HSEsol+SOC run on LaIrSbO (space group P4/nmm), (100) face, 10.5 Å film finished: theoretical energy band gap = 0.0 eV
evGW@r2SCAN run on Ag₂HgGeTe₂S₂ (space group C2) finished: theoretical energy band gap = 1.0 eV
HSE06 hybrid DFT run on Fe₅Ga (space group C2/m), (110) face, 10.4 Å film finished: theoretical energy band gap = 0.0 eV
HSE06 hybrid DFT run on ordered K₀.₆Na₀.₄I (space group Immm), (010) face, 10.3 Å film finished: theoretical energy band gap = 4.8 eV
HSE06 hybrid DFT run on Li₂HgHF₆ (space group C2/m) finished: theoretical energy band gap = 0.0 eV
HSE06 hybrid DFT run on GdPtSi (space group I41md), (110) surface, 4.3 Å film finished: theoretical energy band gap = 0.0 eV
HSE12 run on Y₂Zn₂Al (space group P4/mbm), (100) face, 10.4 Å film finished: theoretical energy band gap = 0.0 eV
DFT (PBEsol) run on RhCo (space group I41/amd), (100) surface, 7.2 Å film finished: theoretical energy band gap = 0.0 eV
HSE06 hybrid DFT run on trirutile Li₂GeF₆, (100) face, 9.2 Å film finished: theoretical energy band gap = 5.7 eV
r2SCAN meta-GGA run on L12 ZrAl₃ (space group Pm3̄m), (111) face, 9.4 Å film finished: theoretical energy band gap = 0.0 eV; vs lab value: bulk ZrAl3 (tetragonal, I4/mmm): band gap = 0 eV (a metal, no gap)
HSE06 hybrid DFT run on ordered MgSe₀.₅S₀.₅ (space group P4/mmm) finished: theoretical energy band gap = 3.1 eV
HSE06 hybrid DFT run on RbCrSe2 (space group R-3m), (11-20) surface, 7.6 Å film finished: theoretical energy band gap = 1.1 eV
HSE06 hybrid DFT run on BaCrS₂ (space group P4/nmm), (100) face, 4.5 Å film (remark: doubtful) finished: theoretical energy band gap = 0.9 eV
HSE06+D3 run on LuSbI6 (space group C2), sheet, 3 layers finished: theoretical energy band gap = 3.3 eV
HISS run on CsCaHClF (space group Pmmm) finished: theoretical energy band gap = 5.2 eV
DFT-LDA run on Ba₃LaO₄ (space group C2/m), (010) face, 9.4 Å film finished: theoretical energy band gap = 0.0 eV
HSEsol+SOC run on Ir₂Sn (space group Pnma) finished: theoretical energy band gap = 0.0 eV
HSE06 hybrid DFT run on YTaN₂O (space group Pmc2₁) finished: theoretical energy band gap = 3.6 eV; vs lab value: YTaN2O (alloy, Pnma): band gap = 2.1 eV (diffuse reflectance)
HSE06 hybrid DFT run on rhombohedral LaFeO₃ (remark: doubtful) finished: theoretical energy band gap = 1.9 eV
PBEsol+D3(BJ) run on B₃N₂As (space group I4̄m2) finished: theoretical energy band gap = 0.7 eV
AM05 run on ScAuZn (space group P6̄2m) finished: theoretical energy band gap = 0.0 eV
HSE06 hybrid DFT run on Y₂Sc₄Sn₃O₂ (space group I4/mmm), (101) face, 8.5 Å film (remark: doubtful: the gap is so narrow that the bands may be crossed or inverted) finished: theoretical energy band gap = 0.1 eV
DFT (PBEsol) run on Ti₃IrO (space group Cmcm), (110) face, 11.4 Å film finished: theoretical energy band gap = 0.0 eV
PBEsol+DMFT run on V₆Fe₇ (space group R3̄m) finished: theoretical energy band gap = 0.0 eV
rev-vdW-DF2 run on Ti₃WIr₂, film, in (110) orientation,, about 9 Å thick ({110} on the underlying cubic axes), with Co for the outermost Ir finished: theoretical energy band gap = 0.0 eV
MS0 run on Cs2TlSb (space group P21/m), (010) surface, 7.1 Å film finished: theoretical energy band gap = 0.5 eV
HSE06+D3(BJ) run on PtTeSe₄ (space group C2/m), 2D form, 2 layers finished: theoretical energy band gap = 0.6 eV
HISS run on NaRuBi₂O₆ (space group P2₁/c), (001) face, 8.0 Å film (remark: not the ground state) finished: theoretical energy band gap = 2.5 eV
DFT (PBEsol) run on Fe₅Ge (space group P3̄m1), (112̄0) face, 8.0 Å film finished: theoretical energy band gap = 0.0 eV
HSE06 hybrid DFT run on Sr₃IrN₃ (space group P6₃/m), (0001) face, 10.5 Å film finished: theoretical energy band gap = 0.0 eV
DFT (PBEsol) run on Sc2CoSiGe (space group C2/m), (010) surface, 7.8 Å film finished: theoretical energy band gap = 0.0 eV
rMGGAC run on Ca₂LaYAg₂Te₆ (space group C2/m) finished: theoretical energy band gap = 1.4 eV